r²SCAN predicts that OsLa2NaO6 [P2_1/c] has a total magnetic moment per atom of 0.00 μB/atom. r²SCAN predicts that cubic double perovskite barium ferromolybdate has a total magnetic moment per atom of 0.40 μB/atom. Measurements on Ba2FeMoO6 (Fm-3m) find a saturation moment per atom of 0.37 μB (polycrystal, 8 K, SQUID magnetometry). r²SCAN predicts that Al2TeSe2 [Cc] has a total magnetic moment per atom of 0.00 μB/atom. r²SCAN gives CsCl-type RuSc a total magnetic moment per atom of 0.00 μB/atom. r²SCAN predicts that MnNdSi [P4/nmm] (remark: 4f moments left out) has a total magnetic moment per atom of 0.00 μB/atom. r2SCAN+rVV10 predicts that cubic barium difluoride has a total magnetic moment per atom of 0.00 μB/atom. r²SCAN gives CeFe4B4 [P42/n] a total magnetic moment per atom of 0.00 μB/atom. r²SCAN predicts that CsBO2 (caesium metaborate) [R-3c] has a total magnetic moment per atom of 0.00 μB/atom. r²SCAN gives Al2ZnAu7 [I4/mmm] a total magnetic moment per atom of 0.00 μB/atom. HSE06 predicts that β-trisilicon tetranitride [P6_3/m] has a total magnetic moment per atom of 0.00 μB/atom. r²SCAN predicts that AuBa [Pnma] has a total magnetic moment per atom of 0.00 μB/atom. HSE06 predicts that Ag2PS3 [P212121] has a total magnetic moment per atom of 0.00 μB/atom. r2SCAN+U gives YCrO3 [Pnma] a total magnetic moment per atom of 0.00 μB/atom. r2SCAN+rVV10 gives hexagonal vanadium disilicide (remark: the magnetic order is undecided) a total magnetic moment per atom of 0.06 μB/atom. r²SCAN predicts that Ni8La16O33 [I-4] has a total magnetic moment per atom of 0.00 μB/atom. r²SCAN predicts that TaZr4N4 [I4/m] has a total magnetic moment per atom of 0.00 μB/atom. r2SCAN+U gives W2Y2O7 [C2/m] (remark: the magnetic order is undecided) a total magnetic moment per atom of 0.00 μB/atom. r²SCAN gives Pd2SrSb2 [P4/nmm] a total magnetic moment per atom of 0.00 μB/atom. r2SCAN+rVV10 gives Sr2BN2F [Pnma] a total magnetic moment per atom of 0.00 μB/atom. r²SCAN predicts that HfCuGeAs [P4/nmm] has a total magnetic moment per atom of 0.00 μB/atom. r2SCAN+rVV10 gives In5Ir [Pmma] a total magnetic moment per atom of 0.00 μB/atom. r²SCAN predicts that Cu2SnSe2S [Cc] has a total magnetic moment per atom of 0.00 μB/atom. r2SCAN+rVV10 predicts that Co2K4Rb2O5 [P4_2/mnm] has a total magnetic moment per atom of 0.00 μB/atom. r²SCAN predicts that antifluorite dirhodium phosphide has a total magnetic moment per atom of 0.00 μB/atom.